DFT results

| compound | space group | system | experimental value | functional | remark | result |
|---|---|---|---|---|---|---|
| Mo4S5Se3 | P3m1, trigonal | - | - | rVV10 | - | lowest optical phonon at the zone centre (negative if imaginary) 18.24 cm⁻¹ |
| Zr5HfC | Cm, monoclinic | - | - | PBEsol | - | energy of formation -0.23 eV per atom |
| Zn2Cd3S4Te | Imm2, orthorhombic | - | - | PBEsol0 | - | highest zone-centre vibration of the computed cell 326.7 cm⁻¹ |
| PdLaSiN | P4/nmm, tetragonal | - | - | PBEsol | without LO-TO splitting | top optical phonon 788 cm⁻¹ |
| CaGeF6 | R-3m, rhombohedral | - | - | r2SCAN | without LO-TO splitting | top optical phonon 658 cm⁻¹ |
| Hf3Ba2S8 | C2/m, monoclinic | - | - | r2SCAN | - | hole mass (harmonic mean over directions) 1.520 m_e; highest zone-centre vibration of the computed cell 356.4 cm⁻¹ |
| Zn3Sr2BaO6 | C2, monoclinic | - | - | r2SCAN | - | mean distance from Ba to its 4 nearest neighbours 2.660 Å; mean distance from Sr to its 4 nearest neighbours 2.497 Å |
| Rh2YCa | Fm-3m, cubic | - | - | LDA | - | density of states within about 0.2 eV of the Fermi level 0.352 states/eV per atom; mean Fermi velocity 7.842 10⁵ m/s |
| tantalum(IV) selenide (TaSe2) | R-3m, rhombohedral | +2% equibiaxial strain in (0001) | - | r2SCAN+D3(BJ) | - | strain normal to the (0001) plane -0.820 % |
| ScAuAg2 | P4mm | - | - | TM | - | density of states within about 0.2 eV of the Fermi level 0.426 states/eV per atom; mean Fermi velocity 5.890 10⁵ m/s |
| Cu2NiSc3 | Cmmm, orthorhombic | -1.5% equibiaxial strain in (001) | - | r2SCAN | without LO-TO splitting | top optical phonon 250 cm⁻¹ |
| CaMnF6 | R-3 | -1.5% uniaxial strain along [0001] | - | HISS | without LO-TO splitting | top optical phonon 677 cm⁻¹ |
| MgSrBa2 | F-43m, cubic | - | - | rev-vdW-DF2 | doubtful | density of states within about 0.2 eV of the Fermi level 1.172 states/eV per atom; mean Fermi velocity 2.539 10⁵ m/s |
| ScB2C2 | I4/mcm, tetragonal | - | - | PBEsol | without LO-TO splitting | top optical phonon 1411 cm⁻¹ |
| Ga2In2Ba | I4/mmm, tetragonal | +2.4% equibiaxial strain in (110) | - | PET-MAD-S 1.6 (machine-learned potential) | - | lowest optical phonon at the zone centre (negative if imaginary) 59.32 cm⁻¹ |
| TiNbCN | P-3m1 | - | - | r2SCAN-L | - | density of states within about 0.2 eV of the Fermi level 0.354 states/eV per atom |
| Sn2S3Se | Ima2 | - | - | LDA | - | volume 23.1 Å³ per atom |
| BeZn2CdTe4 | P-42m | - | - | AM05 | - | mean electron mass 0.12 electron masses |
| Ni4Co4AsP3 | I4mm, tetragonal | - | - | r2SCAN+SOC | - | density of states within about 0.4 eV of the Fermi level 0.356 states/eV per atom |
| InBSb2 | P-4m2, tetragonal | - | - | TM | - | volume 25.1 Å³ per atom |
| AlNaGe | F-43m, cubic | - | AlNaGe (P4/nmm): volume 21.46 Å³/atom (diffraction) | r2SCAN | - | volume 20.9 Å³ per atom |
| Mg4Au4GaHg3 | P-43m | - | - | HSE06 | without LO-TO splitting | top optical phonon 222 cm⁻¹ |
| HgGa4P4Se | R3m | - | - | HSEsol+SOC | - | computed band gap 1.44 eV |
| Li3Na3TePo2 | Imm2, orthorhombic | - | - | r2SCAN | - | lattice constant a 5.002 Å; lattice constant b 14.99 Å; lattice constant c 7.072 Å; density 3.979 g/cm³; mean distance to the nearest neighbour 3.034 Å; shortest distance from Na to its first shell of neighbours 3.026 Å |